Computed values

We ran HSE06 hybrid DFT on NaAgSe (space group P4/nmm, no. 129) (1 + 1 superlattice) and found that its computed E_gap is 0.81 eV.
We ran DFT (PBEsol) on Co2Ni2Si3Ge (space group P1, no. 1) (2 + 2 superlattice) and found that its density of states N(E) averaged over approximately EF ± 0.4 eV is 0.339 states/eV per atom.
When TiVCrN3 (space group P-3m1, no. 164) is calculated with PET-OMat-S (machine-learned potential), the bulk modulus K is 261 GPa.
We ran HSE06@PBE on a 2D form of AsSbSe2Te (two layers, turned 180°, Se over As) (remark: doubtful) and found that its VBM depth below vacuum is 5.36 eV.
We ran DFT-LDA on Zn4TeSSe2 (space group P3m1, no. 156) (2 + 2 superlattice) and found that its me* is 0.11 mₑ.
When a 2D form of CdInAlS4 (two layers, turned 180°, S over S) is calculated with HSE06@PBE, the computed E_gap is 1.88 eV.
When a 2D form of NiBr2 is calculated with rSCAN, the VBM depth below vacuum is 6.62 eV.
When a 2D form of Bi2Te3 (two layers, parallel, Te over a deeper Te) is calculated with r2SCAN+D3(BJ), the electron affinity (EA) is 4.31 eV.
When a 2D form of SnBiSbTe4 (two layers, turned 180°, Te over Te) is calculated with HSEsol (remark: doubtful), the electron affinity (EA) is 4.61 eV.
When MnCoAs2P2 (space group P2/m, no. 10) (1 + 1 superlattice) is calculated with DFT-LDA, the density of states N(E) averaged over approximately EF ± 0.4 eV is 0.482 states/eV per atom, the spin polarization near the Fermi level is -27.63 % and the largest atomic spin magnetic moment is 0.491 μ_B.
When a 2D form of ordered GaTe0.5Se0.5 (two layers, turned 180°, Se over a hollow) is calculated with HSE06@PBE (remark: doubtful), the electron affinity (EA) is 3.61 eV.
When Sr2HfTaO6 (space group P4/mmm) (1 + 1 superlattice) is calculated with r2SCAN meta-GGA, the density of states N(E) averaged over approximately EF ± 0.4 eV is 0.182 states/eV per atom.
We ran LAK on HfVO4 (space group Cmmm, no. 65) (1 + 1 superlattice) and found that its net spin moment is 0.17 μB per atom.
We ran DFT (PBEsol) on CoNiGe4 (space group P4/mmm, no. 123) and found that its theoretical density is 7.636 g cm⁻³, its mean nearest-neighbour distance is 2.427 Å, its unit cell dimension a is 3.975 Å, its c-axis length is 5.616 Å and its Ge–neighbour distance averaged over the 10 closest atoms is 2.659 Å.
When CrFeC2 (space group P-6m2, no. 187) is calculated with r2SCAN meta-GGA, the density of states N(E) averaged over approximately EF ± 0.4 eV is 0.467 states/eV per atom, the spin polarization near the Fermi level is -22.52 % and the largest atomic spin magnetic moment is 2.288 μ_B.
We ran DFT (PBEsol) on YScAl2N4 (space group Cm, no. 8) (remark: doubtful: it includes the strain energy of another functional's geometry) and found that its formation energy from the elements is -1.67 eV atom⁻¹.
We ran rev-vdW-DF2 on herzenbergite (SnS) and found that its computed E_gap is 0.80 eV. As measured, it has a band gap of 1.05 eV (alpha-SnS, orthorhombic Pnma).
When HfFeNi (space group P-4m2, no. 115) (2 + 2 superlattice) is calculated with DFT-LDA, the net spin moment is 0.47 μB per atom.
We ran DFT-LDA on In2Al2SbAsP2 (space group Pmm2, no. 25) (2 + 2 superlattice) and found that its V/N is 24.9 Å³/atom.
When rutile VO2 (space group P42/mnm) is calculated with LDA+U, the net spin moment is 0.33 μB per atom.
We ran PBEsol+D3 on a 2D form of SnZnTe2 (two layers, turned 180°, Te over a hollow) (remark: doubtful) and found that its VBM depth below vacuum is 5.66 eV.
When a 2D form of Bi2Se3 (two layers, turned 180°, Se over Bi) is calculated with PBE+D3(BJ), the adhesion energy between the two layers is 0.376 J/m2.
When TaAsP (space group Pmmn, no. 59) (2 + 2 superlattice) is calculated with DFT (PBE), the theoretical density is 10.08 g cm⁻³, the mean nearest-neighbour distance is 2.673 Å, the unit cell dimension a is 3.330 Å, the unit-cell parameter b is 8.282 Å, the c-axis length is 6.851 Å and the As–neighbour distance averaged over the 10 closest atoms is 2.805 Å.
We ran DFT (PBE) on Ag5CuInSn (space group Pm, no. 6) (2 + 2 superlattice) and found that its Sn–neighbour distance averaged over the 12 closest atoms is 2.979 Å and its In–neighbour distance averaged over the 12 closest atoms is 2.969 Å.
We ran DFT (PBEsol) on A15 V3Si and found that its formation energy from the elements is -0.51 eV atom⁻¹. In experiments on V3Si (Pm-3n), the formation enthalpy is -150.7 kJ/mol (cubic).
We ran DFT (PBE) on PdNiTe2Se2 (space group P2, no. 3) (2 + 2 superlattice) and found that its V/N is 22.6 Å³/atom.
When double perovskite Ba2MnWO6 (space group Fm-3m, no. 225) is calculated with RPBE, the largest atomic spin magnetic moment is 4.078 μ_B. Experiment gives it an ordered moment of 4.5 μB (for Mn, give or take 0.1, at 2 K, by neutron diffraction, on a powder).
When a sheet of PtSSe (two layers, turned 180°, Se over S) is calculated with HSE06 hybrid DFT, the computed direct gap Eg,dir is 1.671 eV.
We ran HSE06 hybrid DFT on MgCdPbZnTe4 (space group Cm, no. 8) (2 + 2 superlattice) and found that its computed E_gap is 1.93 eV.
When paraelectric SbSI (space group Pnma) is calculated with vdW-DF-cx, the V/N is 28.2 Å³/atom. Experiment gives it a volume of 29.73 Å³/atom (diffraction).
When TaNbW2Mo2 (space group Amm2, no. 38) (1 + 1 superlattice) is calculated with SevenNet-l3i5 (machine-learned potential), the V/N is 16.7 Å³/atom.
We ran DFT-LDA on a sheet of PbSe (two layers, parallel, Pb over a hollow) (remark: doubtful: the gap is so narrow that the bands may be crossed or inverted) and found that its computed E_gap is 0.14 eV.